First-principles data

Compound, Space group, Case, Method, Remark, Result, lab value
A15 Nb3Ge, Pm-3n, +1.5% uniaxial strain along [001], HSE06, -, theoretical band gap 0.00 eV, "unstrained Nb3Ge (A15, Pm-3n): band gap 0 eV (a metal, no gap)"
In₃Al₂Ga₂SbAs₆, Cm, -, PBEsol, -, formation energy -0.25 eV/atom, -
ZnMoN₂, P6₃/mmc, -, AM05, doubtful: the gap is so narrow that the bands may be inverted, hole mass (harmonic mean over directions) 0.789 m_e, -
WAlSe₄, Cmmm, -, PBEsol, -, formation energy -0.30 eV/atom, -
Hf₂RhNi, P4/mmm, -, optB86b-vdW, without LO-TO splitting, highest zone-center phonon 166 cm-1, -
TaNbC2, P-6, -, PET-MAD-S 1.6 (machine-learned potential), without LO-TO splitting, highest zone-center phonon 757 cm-1, -
W₂Al₂SO₇, Imm2, -, PET-OMAD-S (machine-learned potential), -, volume 11.1 Å³/atom, -
HfS₂, R-3m, -, SevenNet-l3i5+D3(BJ) (machine-learned potential), -, volume 22.1 Å³/atom, -
FeC₂N₂Se₂, C2/m, -, PBEsol+SOC, not the ground state, "density of states within about 0.4 eV of the Fermi level 0.495 states/eV per atom; largest spin moment on one atom 3.371 μB; largest orbital moment on one atom, in size 0.086 μB", -
brookite TiO₂, Pbca, -1.6% strain applied along the [001] axis, GFN1-xTB (tight binding), -, volume 9.5 Å³/atom, unstrained TiO2 (Pbca): volume 10.72 Å³/atom (diffraction)
Sc2CF2, R-3m, +0.75% biaxial strain in the (0001) plane, mBJ, -, theoretical band gap 2.15 eV, -
PdCu₄Bi, F-43m, at the lattice parameters of PdCu₄Sb, PBEsol, without LO-TO splitting, highest zone-center phonon 334 cm-1, -
BaSb₂B₂O₇, R32, -, SevenNet-l3i5+D3(BJ) (machine-learned potential), -, formation energy -2.18 eV/atom, -
CsInS₂, R-3m, -, PBEsol, -, volume 26.2 Å³/atom, -
NbIrPb, F-43m, -, N12-SX, -, theoretical band gap 1.46 eV, -
Cu₂CdSnSe₂S₂, Fmm2, -, r²SCAN+D3(BJ)+SOC, doubtful: the gap is so narrow that the bands may be inverted, hole mass (harmonic mean over directions) 0.362 m_e, -